Benchmark for Ba2SnSe3F2 (Pnma)

Volume
- calculated, DFT-r2SCAN: 25.91 Å³/atom
- calculated, r²SCAN+rVV10: 25.31 Å³/atom
- measured: 25.42 Å³/atom (diffraction)